First-principles data

CuMg2AlSe4 (space group Pmn21)
functional: r2SCAN+rVV10
formation energy from the elements: -1.08 eV/atom

CsTbTeCl2 (space group Pnma)
functional: r2SCAN+rVV10
formation energy from the elements: -2.25 eV/atom

LiCd4Zn6InS12 (space group P2/m)
functional: r2SCAN+rVV10
formation energy from the elements: -0.89 eV/atom

Hf4Zr2Sn3N4 (space group P3m1)
functional: r²SCAN
formation energy from the elements: -1.28 eV/atom

SrCaPb2O6 (space group R3)
functional: r²SCAN
formation energy from the elements: -1.93 eV/atom

gallium orthotantalate (GaTaO4) (space group I41md)
functional: r²SCAN
formation energy from the elements: -2.65 eV/atom

Ta4Sn2C3 (space group P-3m1)
functional: r²SCAN
formation energy from the elements: -0.45 eV/atom

Li2TiAs2 (space group P-3m1)
functional: r2SCAN+rVV10
formation energy from the elements: -0.84 eV/atom

Ta19Nb4PbBi (space group P4mm), non-spin-polarized
functional: r²SCAN
formation energy from the elements: 0.02 eV/atom

ZrNi8InGa6 (space group P4/mmm)
functional: r2SCAN+rVV10
formation energy from the elements: -0.38 eV/atom

Sb2SiO5 (space group Cmc21)
functional: HSE06
formation energy from the elements: -1.82 eV/atom

TiSi2O6 (space group Pbca)
functional: r²SCAN
formation energy from the elements: -3.10 eV/atom

Mo4SbTe7 (space group C2/m)
functional: r2SCAN+rVV10
formation energy from the elements: -0.21 eV/atom

Cu3Al2IrO6 (space group C2/m)
functional: r2SCAN+U
formation energy from the elements: -1.79 eV/atom

FeCo3Al2 (space group P-3m1)
functional: r²SCAN
formation energy from the elements: -0.41 eV/atom

CaCu2O4 (space group Ccce)
functional: PBEsol
formation energy from the elements: -1.28 eV/atom

Au9Ti24N16 (space group Cm)
functional: r²SCAN
formation energy from the elements: -1.44 eV/atom

Ti2CdN (space group R-3m)
functional: r²SCAN
formation energy from the elements: -1.09 eV/atom

NaMg2Mo2O8(OH)·H2O (space group Cm)
functional: HSE06
formation energy from the elements: -2.01 eV/atom

Sr3Al2N4 (space group Pnna)
functional: r²SCAN
formation energy from the elements: -1.21 eV/atom

MgAlGe (space group Pnma)
functional: r²SCAN
formation energy from the elements: -0.08 eV/atom

KSc2Ta7C9 (space group P4/mmm)
functional: r²SCAN
formation energy from the elements: -0.57 eV/atom

MgAl4SiAs6 (space group I-42d)
functional: r²SCAN
formation energy from the elements: -0.54 eV/atom

Mg2InN (space group P63/mmc)
functional: r²SCAN
formation energy from the elements: -0.57 eV/atom

hafnium(IV) telluride (HfTe2) (space group R-3m)
functional: r2SCAN+rVV10
formation energy from the elements: -0.97 eV/atom

GdZr6ReO16 (space group I422)
functional: r²SCAN
formation energy from the elements: -3.38 eV/atom

CrHf2N4 (space group P63/mmc)
functional: r²SCAN
formation energy from the elements: -1.38 eV/atom

Bi5Zr5Se16 (space group Cm)
functional: rev-vdW-DF2
formation energy from the elements: -0.88 eV/atom

BaTi(PO4)2 (space group C2/m)
functional: r2SCAN+rVV10
formation energy from the elements: -3.02 eV/atom

CsSc3Th2Se6 (space group R-3m)
functional: r²SCAN
formation energy from the elements: -1.77 eV/atom

Co6Ir2Ga7Al2 (space group P-3m1)
functional: PBEsol
formation energy from the elements: -0.42 eV/atom

Cu2GeSe3 (space group Cc)
functional: HSE06
formation energy from the elements: -0.35 eV/atom
measured: formation enthalpy -173.9 kJ/mol (powder, 298 K, EMF with a solid Cu+ electrolyte)